DFT results

We ran HSE on monoclinic Be<sub>5</sub>MnTe<sub>6</sub> (Cm, no. 8) and found that its volume is 23.9 Å³ per atom.

Experimentally, Cl4Cs2Mg (Pnma) has a volume of 34.72 Å³/atom (diffraction). We ran MACE-MPA-0+D3(BJ) (machine-learned potential) on tetragonal Cl<sub>4</sub>Cs<sub>2</sub>Mg (I4/mmm, no. 139) and found that its volume is 31.4 Å³ per atom.